CAM-B3LYP+SOC predicts that YLu$_{2}$F$_{3}$Br$_{6}$ [C2/m] (+1% strain along [001], no Poisson relaxation) has a calculated band gap of 7.7 eV.

r²SCAN+D3(BJ) predicts that ClLuO4Sb2 [P4/mmm] (+2.4% (100) biaxial strain, out-of-plane dimension fixed) has a static dielectric constant of 52.

DFT-r2SCAN predicts that CaLaCd$_{2}$ [Fm$\bar{3}$m] has a density of 5.760 g/cm³, a mean distance to the nearest neighbour of 3.356 Å, a lattice constant a of 7.751 Å and a mean distance from the Cd site to its 8 nearest neighbours of 3.356 Å.

rSCAN gives TaNb$_{3}$Ni$_{4}$Ga$_{4}$ [P$\bar{4}$3m] (remark: doubtful: it includes the strain energy of another functional's geometry) an energy of mixing from TaNiGa and NbNiGa in the F-43m structure of -0.206 meV/atom.

r²SCAN50 predicts that Hg$_{2}$SeTe [P3m1] has a calculated band gap of 1.6 eV.

SevenNet-l3i5 (machine-learned potential) gives BaPdInSi$_{2}$ [I4mm] a bulk modulus of 61 GPa.

DFT-HSE06 gives ErMnIr$_{4}$ [F$\bar{4}$3m] (at the lattice parameters of ErMnCo$_{4}$) a calculated band gap of 0.0 eV.

DFT-r2SCAN gives TiYB4 [Immm] an electron-phonon coupling constant λ of 0.289 and an electrons' mean free path at 300 K of 11.81 nm.

DFT-HSE06 predicts that W$_{2}$MnSe$_{4}$Te$_{2}$ [P3m1] (remark: not the ground state; doubtful: it includes the strain energy of another functional's geometry) has a formation energy of -0.4 eV/atom.

DFT (LDA) predicts that TaPt$_{8}$ [I4/mmm] (+1.6% [100] uniaxial strain) has a density of states within about 0.2 eV of the Fermi level of 0.869 states/eV per atom.

DFT-r2SCAN predicts that NiAs-type cobalt(II) sulfide has a volume of 12 Å³/atom. Experimentally, it has a volume of 12.66 Å³/atom (diffraction).

DFT-PBEsol predicts that NbSi$_{3}$C$_{4}$ [P3m1] has a lowest optical phonon at the zone centre (negative if imaginary) of 88.44 cm⁻¹.

DFT (LDA) gives Ge$_{4}$STe$_{3}$ [R$\bar{3}$m] (remark: without LO-TO splitting) a highest zone-center phonon of 207 cm-1.

DFT-PBEsol gives SrCu$_{2}$ [P6/mmm] a lowest optical phonon at the zone centre (negative if imaginary) of 121.0 cm⁻¹, a resistivity from phonons at 300 K (in the basal plane) of 6.396 μΩ cm, a resistivity from phonons at 300 K (along c) of 11.65 μΩ cm, an electron-phonon coupling constant λ of 0.184 and an electrons' mean free path at 300 K of 19.94 nm.

HSE12s gives silver metaborate [C2/m] a volume of 13 Å³/atom.

DFT-PBEsol gives Mg$_{2}$Zn$_{3}$S$_{4}$Te [R3m] (under biaxial strain of +1.5% in the (0001) plane, other dimensions fixed) a lowest optical phonon at the zone centre (negative if imaginary) of 27.82 cm⁻¹.

DFT-PBEsol predicts that Ti$_{3}$Zn$_{2}$Al [P2/m] has a volume of 15 Å³/atom.

mBEEF predicts that Hf$_{2}$ZrTaN$_{4}$ [P3m1] has a density of states within about 0.2 eV of the Fermi level of 0.331 states/eV per atom.

DFT-PBEsol predicts that PtNiAgAl$_{3}$ [P4mm] has a lowest optical phonon at the zone centre (negative if imaginary) of 64.11 cm⁻¹.

DFT-HSE06 gives KAs4O6Br [P6/mmm] (on the lattice of KAs4O6Cl) a calculated smallest direct gap of 4.588 eV.

SOGGA predicts that MnPt5 [Cmmm] has a magnetic moment of 0.7 μB/atom.

DFT-r2SCAN predicts that CaYCuAg [F-43m] has a formation energy of -0.2 eV/atom.

DFT-HSE06 gives AgAuNi10 [C2/m] (remark: doubtful: the cell isn't fully relaxed) a density of states within about 0.4 eV of the Fermi level of 0.294 states/eV per atom, a spin polarisation near the Fermi level of -25.27 %, a largest spin moment on one atom of 1.061 μB and an energy of mixing from AuNi5 and AgNi5 in the Cmmm structure of 8.739 meV/atom.

DFT-HSE06 predicts that BaAg$_{2}$InSn [I$\bar{4}$m2] has a formation energy of -0.3 eV/atom.